Crystal  Symmetry  System  Functional  Remark  Result  experiment
Ag₂HgSi  F4̄3m  -  PBEsol  -  density of states within about 0.2 eV of the Fermi energy 0.471 states/eV per atom; average Fermi velocity 7.534 10⁵ m/s  -
VW₂NbC₄  Pmm2  P = 5 GPa  PET-OMat-S (machine-learned potential)  -  cell volume per atom 10 Å³ per atom  -
Y2TaNbO8  Immm  -  HSE06@PBE  -  calculated min. direct gap 4.410 eV  -
TiC  P63mc  -  PET-OMAD-S (machine-learned potential)  -  cell volume per atom 12 Å³ per atom  TiC (Fm-3m): volume = 10.13 Å³/atom (diffraction)
WN  F4̄3m  -  PW91  -  density of states within about 0.2 eV of the Fermi energy 0.949 states/eV per atom; average Fermi velocity 4.684 10⁵ m/s; energy relative to wurtzite 276.7 meV/atom  -
ScInN₂  R3̄m  -  revPBE  -  bulk modulus B 170 GPa  -
ScCd2NbO6  P4/mmm  -  PW91  doubtful  density of states within about 0.2 eV of the Fermi energy 0.035 states/eV per atom  -
ZrGeSb  P4/nmm  shear strain of +3% between the [100] and [001] directions  PBEsol  -  average distance from each atom to its closest neighbor 2.802 angstrom; shortest Zr–X distance (X in the first shell) 2.825 angstrom; distance from Zr to its farthest first-shell neighbor 3.100 angstrom  -
A7 Sb  -  +2.4% biaxial strain parallel to (0001)  PBEsol  -  unit-cell parameter a 4.428 angstrom; lattice constant c 10.77 angstrom; density 6.636 g/cm^3; average distance from each atom to its closest neighbor 2.962 angstrom; shortest Sb–X distance (X in the first shell) 2.962 angstrom; distance from Sb to its farthest first-shell neighbor 3.304 angstrom  unstrained Sb (A7, R-3m): a = 4.3, c = 11.24 Å (hexagonal axes); unstrained Sb (α, R-3m): density = 6.68 g/cm³
WTiS₂Se₂  P3m1  -  r2SCAN+D3(BJ)  doubtful  density of states within about 0.2 eV of the Fermi energy 0.174 states/eV per atom  -
PbO  -  free-standing 2D crystal, using the SnO cell parameters  PBEsol  -  EA 1.8 eV  -
orthorhombic perovskite CdTiO₃  Pnma  -  PBEsol  -  cell volume per atom 11 Å³ per atom  CdTiO3 (Pna21): volume = 11.03 Å³/atom (diffraction)
Nb₄AsP₃  C2  -3% (001) biaxial strain, out-of-plane dimension fixed  LDA  -  average distance from each atom to its closest neighbor 2.447 angstrom; shortest Nb–X distance (X in the first shell) 2.435 angstrom; distance from Nb to its farthest first-shell neighbor 2.534 angstrom  -
AlCu  P6̄m2  uniaxially strained by -1% along [11̄00]  PBE  -  softest optical mode frequency at q = 0 (negative if unstable) 169.9 cm⁻¹  -
Co3Ni2Si10  R-3m  -4.5% biaxial strain in the (11-20) plane, other dimensions held  PET-OMat-S (machine-learned potential)  -  strain energy per atom 70.99 meV/atom; average in-plane stress (tensile positive) -21.50 GPa  -
BaZrO3  I4/mcm  -1.5% uniaxial strain along [001], other dimensions held  rigid-ion Morse (force field)  doubtful: the result may have an error that comes from the set-up or the analysis  softest optical mode frequency at q = 0 (negative if unstable) 138.2 cm⁻¹  -